DFT results

[mBEEF] columbite-type SnO₂, point defect Ru(Sn), 1 in 8: calculated maximum bandgap in the neighbourhood of the Fermi energy = 0.658 eV, calculated E_gap (HOMO-LUMO) = 0.658 eV; vs measured: SnO2 (Pbcn): band gap 3.74 eV (film, optical transmission)
[optB86b-vdW] Ti2Nb2Ge7Si (C2): density of electronic states g(E) within roughly 0.4 eV on either side of the Fermi level = 0.365 states/eV per atom
[DFT (PBEsol)] Zr8Zn3CdO2 (P1): calculated electronic band gap = 0.00 eV
[HSE06 hybrid DFT] hexagonal LiO, point defect Ca(Li) (site 1 of 2), 1 in 36: calculated maximum bandgap in the neighbourhood of the Fermi energy = 3.906 eV, calculated E_gap (HOMO-LUMO) = 0.000 eV; vs measured: undoped LiO (P63/mmc): optical gap 3.0 eV (powder, 295 K, UV/Vis diffuse reflectance)
[SG4] LiCl2 (P-1), (100) surface, 7.0 Å film (remark: doubtful: it includes the strain energy of another functional's geometry): γ_surf = 0.04 J/m²
[PET-OMat-S (machine-learned potential)] Sr3AsClBr2 (P4/mmm), I substituting for Br, 1 in 8: ΔE_sub = 0.83 eV
[optB88-vdW] (001)-oriented Ti₂NbPd₈ surface (C2/m), 18.0 Å film (remark: doubtful: it includes the strain energy of another functional's geometry): γ_surf = 2.01 J/m²
[SevenNet-l3i5 (machine-learned potential)] YCuF₆ (R3̄), point defect v(F)⁰, 32-atom cell, from the pure elements: E_f = 1.63 eV
[DFT (PBEsol)] MoFeRh₁₄ (P4/mmm), point defect v(Rh)⁰ (site 1 of 5), 32-atom cell, from the pure elements: E_f = 2.11 eV
[RS-DDH] InTaO4 (C2/m): calculated maximum bandgap in the neighbourhood of the Fermi energy = 5.980 eV, calculated E_gap (HOMO-LUMO) = 5.980 eV
[r2SCAN meta-GGA] BaIr (P63/mmc), neutral Ir vacancy (site 2 of 2), 32-atom cell: mean outward displacement of first-shell atoms from the defect site = 0.192 Å, largest displacement of a host atom = 0.192 Å
[r2SCAN+SOC] La₃Pt₄Ga₄ (C2/m): density of electronic states g(E) within roughly 0.4 eV on either side of the Fermi level = 0.464 states/eV per atom
[SCAN] (010)-oriented PbSn₅Te₆ surface (C2/m), 20.1 Å film (remark: doubtful: the gap is so narrow that the bands may be crossed or inverted): calculated electronic band gap = 0.13 eV
[DFT (PBEsol)] Co₃Ni₅Cu₂ (P3m1), point defect Pt(Ni) (site 2 of 5), 20% Pt: density of electronic states g(E) within roughly 0.4 eV on either side of the Fermi level = 1.061 states/eV per atom, DOS spin polarization near E_F = -64.35 %, total spin moment per cell = 8.082 μ_B, highest spin moment of any atom = 1.833 μ_B
[DFT-LDA] (0001)-oriented Mn₂Ga₂Sn surface (P3̄m1), 9.9 Å film: net magnetization = 0.95 μB/atom
[HSE03] BaCaPt (P4/nmm) (remark: doubtful): density of electronic states g(E) within roughly 0.2 eV on either side of the Fermi level = 0.468 states/eV per atom